We ran DFT-r2SCAN on CaBeC [#129] and found that its formation energy from the elements is -0.11 eV per atom.
When CeScPt4 [F-43m] is calculated with DFT-r2SCAN, the mean atomic volume is 18.4 A^3/atom.
When SnReF₆ [#225] is calculated with DFT-r2SCAN, the highest magnetic moment on any atom is 1.50 μ_B, the saturation magnetization is 0.00 T and the energetic preference for ferromagnetism over the lowest-lying alternative ordering is -1 meV per magnetic atom.
We ran DFT-r2SCAN on MnCoSn₄ [#97] and found that its formation energy from the elements is 0.06 eV per atom.
When LuRu₂Si₂ [#139] is calculated with DFT-PBE, the rigidity modulus is 76.2 GPa and the Young's modulus of elasticity is 197 GPa.
We ran DFT-HSE06 on Cs2HfF6 [P-3m1] and found that its calculated energy gap is 9.68 eV.
When CaMgZnBi₂ [#156] is calculated with DFT-r2SCAN, the CBM effective mass is 0.07 mₑ.
When Cs2Al2Sb2O7 [P-3m1] is calculated with DFT-r2SCAN, the mean atomic volume is 19.6 A^3/atom.
Measurements on MgAl2S4 (Pnma) find a volume of 19.10 Å³/atom (diffraction). When magnesium thioaluminate [#156] (spin-restricted) is calculated with DFT-r2SCAN, the mean atomic volume is 20.3 A^3/atom.
We ran DFT-r2SCAN on Ca2SiB7 [Pmc21] and found that its mean atomic volume is 11.6 A^3/atom.
When Heusler Rh₂NiSn is calculated with DFT-PBE, the formation energy from the elements is -0.23 eV per atom.
When RaCd2As2 [I4/mmm] is calculated with HSE06 with spin-orbit coupling, the calculated energy gap is 0.55 eV.
We ran DFT-PBE on IrIn₂ [#70] and found that its mean atomic volume is 20.5 A^3/atom.
We ran DFT-PBE on V3Re [Pm-3n] and found that its bulk elastic modulus is 230 GPa.
As measured, K2TiSi3O9 (P63/m) has a formation enthalpy of -4395.1 kJ/mol, or -3.0368 eV/atom (wadeite, 298 K, drop-solution calorimetry). We ran r2SCANh on wadeite-type K₂TiSi₃O₉ and found that its formation energy from the elements is -3.00 eV per atom.
When Lu₃MnC₄ [#71] is calculated with DFT-r2SCAN, the calculated energy gap is 0.00 eV.
We ran r2SCAN+rVV10 on Cs₂NiSnBr₆ [#225] and found that its calculated density is 4.77 g/cm³, its formation energy with respect to competing phases is 18 meV/atom and its cohesive energy is 3.19 eV per atom.
We ran DFT-r2SCAN on SrEu₂BN₃ [#123] and found that its highest magnetic moment on any atom is 6.56 μ_B, its saturation magnetization is 1.40 T, its magnitude of the spin polarization at the Fermi level is 100 % and its energetic preference for ferromagnetism over the lowest-lying alternative ordering is 1 meV per magnetic atom.
When SrGa2S4 [Cccm] is calculated with G₀W₀@r2SCAN, before the exciton, the one-shot GW bandgap before subtracting the exciton binding energy is 4.56 eV.
When Li3FePdO5 [C2/m] is calculated with r2SCAN+U, the net magnetic moment μ is 0.00 Bohr magnetons per atom.
When MnTcO4 [Cmmm] is calculated with DFT-r2SCAN, the highest magnetic moment on any atom is 2.42 μ_B, the saturation magnetization is 0.00 T and the energetic preference for ferromagnetism over the lowest-lying alternative ordering is -118 meV per magnetic atom.
In experiments on Si (diamond structure, Fd-3m), the band gap is 1.11 eV. When R8 Si [R-3] is calculated with DFT-HSE06, the calculated energy gap is 0.25 eV.
We ran DFT-r2SCAN on La₃MnPO₃Te [#129] and found that its net magnetic moment μ is 0.00 Bohr magnetons per atom.
We ran DFT-r2SCAN on K₃FeTe₂O₉ [#2] (remark: the magnetic order is undecided) and found that its net magnetic moment μ is 0.00 Bohr magnetons per atom.